In3Cu5O4 (space group C2) | r2SCAN meta-GGA | formation energy -0.5 eV/atom
AlGaIn2S6 (space group Cm) | DFT-LDA | formation energy -0.8 eV/atom
Li4Au2InSn (space group R3m) | MACE-MPA-0 (machine-learned potential) | formation energy -0.5 eV/atom
3C-SiC | r2SCAN+rVV10 (remark: doubtful: it includes the strain energy of another functional's geometry) | formation energy -0.4 eV/atom [measured: formation enthalpy -65 kJ/mol (β, cubic, 298 K)]
ordered Al0.5Ga1.5O3 (space group Pm) | DFT (PBEsol) | formation energy -2.1 eV/atom
Ga2CaH2 (space group P-3m1) | WC (remark: doubtful: it includes the strain energy of another functional's geometry) | formation energy -0.4 eV/atom
Cu2NiIr (space group Cm) | DFT (PBEsol) | formation energy 0.1 eV/atom
PbSnS2 (space group P4/mmm) | PET-OMAD-S (machine-learned potential) | formation energy -0.5 eV/atom
ideal β-cristobalite GeO2 (space group Fd-3m) | PBEsol+D3(BJ) | formation energy -1.4 eV/atom [measured: GeO2 (phase not stated): formation enthalpy -580 kJ/mol (298 K)]
ZrCoAuIn (space group P4mm) | DFT (PBEsol) (remark: doubtful: it includes the strain energy of another functional's geometry) | formation energy -0.3 eV/atom
GeBi2Sb2Te7 (space group P3m1) | rVV10 | formation energy -0.2 eV/atom
Sn8NiSb (space group C222) | DFT (PBEsol) | formation energy -0.1 eV/atom
Sn2NiSr2O7 (space group P-42_1m) | PBE+U | formation energy -2.2 eV/atom
Pd6FeMn (space group P4/mmm) | DFT (PBEsol) | formation energy -0.1 eV/atom
Al3Ta2C4 (space group P6_3/mmc) | PET-OMAD-S (machine-learned potential) | formation energy -0.3 eV/atom
CoIrNb2 (space group P4/mmm) | r2SCAN meta-GGA (remark: doubtful: it includes the strain energy of another functional's geometry) | formation energy -0.3 eV/atom
ordered Sc0.25Al0.75N (space group P3m1) | DFT-LDA (remark: doubtful: it includes the strain energy of another functional's geometry) | formation energy -1.9 eV/atom
FeSi-type OsSi (space group P2_13) | PET-MAD-S 1.6 (machine-learned potential) | formation energy -0.4 eV/atom [measured: formation enthalpy -65.2 kJ/mol (298 K)]
Ti2CaPbO6 (space group P4/mmm) | r2SCAN meta-GGA | formation energy -3.0 eV/atom
ZrTiH2 (space group Pmmm) | DFT (PBEsol) | formation energy -0.4 eV/atom
YScO3 (space group R3c) | DFT-LDA (remark: doubtful: it includes the strain energy of another functional's geometry) | formation energy -4.1 eV/atom
Mn4ScO8 (space group P6_3mc) | PBE+U | formation energy -2.3 eV/atom
AlAg2Co2As (space group P3m1) | DFT (PBE) | formation energy 0.1 eV/atom
Zr2PbSrO6 (space group I-42m) | DFT (PBE) | formation energy -2.9 eV/atom
ReSnPtS6 (space group P3m1) | PET-OMat-S (machine-learned potential) (remark: doubtful: it includes the strain energy of another functional's geometry) | formation energy -0.3 eV/atom
Al8Mn4Lu (space group I4/mmm) | SevenNet-0 (machine-learned potential) | formation energy -0.4 eV/atom
Co2Ti (space group P6_3/mmc) | r2SCAN meta-GGA (remark: doubtful: it includes the strain energy of another functional's geometry) | formation energy -0.2 eV/atom
VTaO5 (space group P2/m) | DFT (PBE) (remark: doubtful: it relaxed to a cell whose proportions differ from the given one's by over 8%) | formation energy -2.5 eV/atom
Sc4YN5 (space group R-3m) | DFT (PBEsol) | formation energy -2.0 eV/atom
ordered Sn0.75Ge0.25O (space group Cm) | DFT-LDA (remark: doubtful: it includes the strain energy of another functional's geometry) | formation energy -1.2 eV/atom
InGaSbAs (space group I212121) | SevenNet-l3i5 (machine-learned potential) | formation energy -0.2 eV/atom
α-cristobalite SiO2 (space group P43212) | RPBE (remark: doubtful: it includes the strain energy of another functional's geometry) | formation energy -2.7 eV/atom [measured: formation enthalpy -908.3 kJ/mol (298 K)]